How well do first-principles methods describe CeAg2Si2 (I4/mmm)?

Volume: calculated: PET-OMat-S (machine-learned potential) 19.18 Å³/atom; GGA-PBEsol 18.37 Å³/atom; r²SCAN 19.26 Å³/atom | measured: 19.19 Å³/atom (diffraction)
Lattice constant c: calculated: GGA-PBEsol 10.54 Å | measured: 10.64 Å (diffraction)
Lattice constant a: calculated: GGA-PBEsol 4.174 Å | measured: 4.247 Å (diffraction)